CHGNet 0.3.0 (machine-learned potential) predicts that thiospinel FeNi2S4 ((111) biaxial strain, ε = -1.5%) has a volume of 14.6 Å³/atom. Experiment gives unstrained FeNi2S4 (Fd-3m) a volume of 15.14 Å³/atom (diffraction).
WC gives Al a volume of 16.1 Å³/atom. Experiment gives it a volume of 16.60 Å³/atom (diffraction).
SevenNet-l3i5 (machine-learned potential) predicts that B2 PdIn has a volume of 18.1 Å³/atom.
PET-OMat-S (machine-learned potential) predicts that monoclinic Sc2InGaAl2N6 (C2, #5) (C2-ordered, unlike-pair fraction 43%) has a volume of 10.5 Å³/atom.
PBE gives tetragonal VCoNiSi6 (I4mm, #107) ((001) biaxial strain, ε = +2%) a volume of 14.0 Å³/atom.
PBE gives SrO2 (I4/mmm) a volume of 14.5 Å³/atom. When it is measured, the volume is 13.76 Å³/atom (diffraction).
PBE gives tetragonal Sr3Ti2SnO9 (P4/mmm, #123) (-2.4% uniaxial strain parallel to [100]) a volume of 12.6 Å³/atom.
LDA gives tetragonal ordered CdS0.25Se0.75 (P4/mmm, #123) a volume of 21.1 Å³/atom.
PBE+D3(BJ) predicts that trigonal In8TeS3Se4 (P3m1, #156) (+2% uniaxial strain parallel to [1-100]) has a volume of 29.2 Å³/atom.
GFN1-xTB (tight binding) predicts that In4As3N (P-43m) has a volume of 24.6 Å³/atom.
PBEsol gives Zr3NiSi4 (Pm) a volume of 16.4 Å³/atom.
r2SCAN predicts that cubic TaRu3 (Pm-3m, #221) has a volume of 14.6 Å³/atom.
GFN1-xTB (tight binding) gives trigonal C5Si3 (P3m1, #156) a volume of 10.0 Å³/atom.
PBE predicts that trigonal Sn2GeC (P3m1, #156) has a volume of 22.7 Å³/atom.
SevenNet-l3i5 (machine-learned potential) predicts that monoclinic TaNbO5 (P2_1/m, #11) ((001) biaxial strain, ε = +2.4%) has a volume of 14.7 Å³/atom.
MACE-MPA-0 (machine-learned potential) gives monoclinic Ti2CuAl3 (Cm, #8) ((010) biaxial strain, ε = +1.5%) a volume of 15.5 Å³/atom.
PBE gives BaCaTi2O6 (Amm2) a volume of 12.6 Å³/atom.
PBE+D3(BJ) gives hexagonal BiTaSe4 (P-6m2, #187) ((0001) biaxial strain, ε = +3%) a volume of 24.9 Å³/atom.
PET-MAD-S 1.6 (machine-learned potential) gives monoclinic Cd6Hg2MgZnTe10 (Pm, #6) ((001) biaxial strain, ε = -2%) a volume of 33.6 Å³/atom.
RPBE+U gives LiInCo4Se8 (F-43m) a volume of 20.7 Å³/atom.
PET-OMat-S (machine-learned potential) gives orthorhombic PbAl2S4 (Cccm, #66) ((001) biaxial strain, ε = -1%) a volume of 23.5 Å³/atom.
PBE gives Ti (P6/mmm) a volume of 17.2 Å³/atom. When Ti (P63/mmc) is measured, the volume is 17.66 Å³/atom (diffraction).
r2SCAN gives tetragonal LuBa2Cu3O6 (P4/mmm, #123) (+2.4% uniaxial strain parallel to [001]) a volume of 14.8 Å³/atom. In experiments on unstrained LuBa2Cu3O6 (P4/mmm), the volume is 14.55 Å³/atom (diffraction).
PET-OMAD-S (machine-learned potential) predicts that monoclinic ordered Ge0.3Si0.7 (Cm, #8) (+2.4% uniaxial strain parallel to [100]) has a volume of 21.0 Å³/atom.